Computed values

| crystal | space group | case | method | result | measured |
|---|---|---|---|---|---|
| rock-salt BaO | Fm-3m | - | DFT-PBEsol | bulk modulus B0 78 GPa | bulk modulus 66.2 GPa (6-coordinated) |
| ordered Ti0.5Zr0.5Ni | No. 225 | - | RPBE | near-Fermi-level density of states (DOS, window half-width ≈ 0.2 eV) 1.356 states/eV per atom; mean magnitude of the group velocity on the Fermi surface 3.048 10⁵ m/s | - |
| gamma-CuBr | F-43m | - | revPBE | directional harmonic mean hole mass ⟨1/mh*⟩⁻¹ 0.501 mₑ | hole mass 1.4 m_e |
| ZnIn2 | No. 225 | - | WC | lowest optical-branch frequency at the BZ center (negative for an imaginary mode) 102.8 cm⁻¹ | - |
| wurtzite BeO | No. 186 | - | HSE06@PBE | calculated direct band gap 9.599 eV | band gap 10.6 eV |
| Hf4CN2 | No. 139 | - | DFT-PBEsol | a-axis lattice constant 4.509 Å; c 9.165 Å; ρ 13.44 g/cc; mean NN distance 2.227 Å | - |
| rock-salt NaBr | No. 225 | 4 GPa | PBE+D4 | volume 23.1 A^3/atom | NaBr (Fm-3m) at ambient pressure: volume 26.64 Å³/atom (diffraction) |
| zinc-blende CdTe | - | (001) plane strained biaxially by +1% | Stillinger-Weber (force field) | volume 34.8 A^3/atom | unstrained CdTe (F-43m): volume 34.01 Å³/atom (diffraction) |